Calculated properties

B2 O6 Tl1 Y1 (R-3, No. 148) / DFT-HSE06 / formation energy -2.41 eV/atom
Bi2WO6 (C2/m) / DFT-r2SCAN / formation energy -1.82 eV/atom [observed: Bi2WO6 (Pca21): formation enthalpy = -1441 kJ/mol (oxide-melt solution calorimetry)]
Co4Al5Si (C2/m) / DFT-r2SCAN / formation energy -0.38 eV/atom
hexagonal LiZnSb (P63mc) / DFT-r2SCAN / formation energy -0.45 eV/atom
Cu4 Ga1 Sn1 (Cmcm, No. 63) / DFT-r2SCAN / formation energy -0.04 eV/atom
Al3 Fe2 Si1 (Fd-3m, No. 227) / DFT-r2SCAN / formation energy -0.26 eV/atom
Bi3 Ni1 (Pnma, No. 62) / r²SCAN+rVV10 / formation energy 0.01 eV/atom [observed: formation enthalpy = -8.001 kJ/mol (298.15 K, solution calorimetry in liquid Bi)]
As1 Cl2 Li5 Se4 (Amm2, No. 38) / r²SCAN+rVV10 / formation energy -1.25 eV/atom